{"compound": "GaB₃N₂P₂", "system": "nanosheet, in-plane uniaxial ε = +2%, ⊥ shortest lattice translation, other dimensions kept constant", "method": "r2SCAN", "remark": "doubtful", "electron affinity [eV]": 3.42}
{"compound": "Cu₂HgZrS₂Te₂", "space_group": "No. 5", "system": "-0.75% uniaxial deformation along [001]", "method": "revPBE0", "theoretical band gap [eV]": 1.67}
{"compound": "Lu₂TiNbO₇", "space_group": "No. 63", "method": "MACE-MPA-0 (machine-learned potential)", "lowest optical phonon at the zone centre (negative if imaginary) [cm⁻¹]": -282.1}
{"compound": "Fe5Al3", "space_group": "Cmmm", "method": "LDA", "density of states within about 0.2 eV of the Fermi level [states/eV per atom]": 0.918, "spin polarisation near the Fermi level [%]": -31.66, "shear modulus (Hill average) [GPa]": 132.1, "Young's modulus (Hill average) [GPa]": 332.1, "largest spin moment on one atom [μB]": 1.939, "Poisson's ratio (Hill average)": 0.257}
{"compound": "PtFe", "space_group": "R-3m", "method": "SevenNet-l3i5 (machine-learned potential)", "elastic constant C44 [GPa]": 63.20, "Poisson's ratio (Hill average)": 0.394, "longitudinal speed of sound in a polycrystal [km/s]": 4.242, "transverse speed of sound in a polycrystal [km/s]": 1.774, "elastic Debye temperature [K]": 246.0, "measured": "PtFe (L1_0, P4/mmm): Debye temperature = 340 K (correlated Debye model); PtFe (P4/mmm): Poisson's ratio = 0.31 (293 K, electromagnetic acoustic resonance)"}
{"compound": "ordered Bi₂Se₀.₅S₀.₅Te₂", "space_group": "No. 6", "method": "PET-OMAD-S+D3(BJ) (machine-learned potential)", "lowest optical phonon at the zone centre (negative if imaginary) [cm⁻¹]": 37.83}
{"compound": "BaSrScHfO₆", "space_group": "No. 216", "method": "r2SCAN+rVV10", "density of states within about 0.2 eV of the Fermi level [states/eV per atom]": 0.674}
{"compound": "CaFeOTe", "space_group": "No. 11", "system": "+2% (001) biaxial strain", "method": "SCAN", "largest spin moment on one atom [μB]": 3.409}
{"compound": "scheelite-type CaMoO₄", "system": "-0.8% (100) biaxial strain", "method": "SevenNet-0 (machine-learned potential)", "energy relative to the unstrained cell [meV/atom]": 0.633, "mean in-plane stress, positive in tension [GPa]": -0.936}
{"compound": "AuCu₅P", "space_group": "No. 123", "method": "PET-OMat-S (machine-learned potential)", "lowest optical phonon at the zone centre (negative if imaginary) [cm⁻¹]": 83.73}
{"compound": "Mn3Al2Sn", "space_group": "Cmmm", "method": "HSE06", "theoretical band gap [eV]": 0.00}
{"compound": "Ba₄Ru₂SO₇", "space_group": "No. 12", "method": "PET-MAD-S 1.6 (machine-learned potential)", "remark": "without LO-TO splitting", "highest zone-center phonon frequency [cm⁻¹]": 598}